Simulation summary

gallium arsenide (GaAs) (space group #194) | GFN1-xTB (tight binding) | Θ_D (elastic) 207.9 K; vs observed: GaAs (F-43m): Debye temperature 347 K (calorimetric, heat capacity from 1 to 30 K)
W2CrMoO12 (space group Imm2) | PBEsol | longest Mo–neighbour distance in the first coordination sphere 1.891 Å
MoCrTi4N6 (space group #12), ε_[100] = +1.2%, uniaxial | PBEsol | calculated E_g 0.00 eV
SnSi11 (space group #21), -0.8% (001) biaxial strain | r²SCAN | calculated E_g 0.00 eV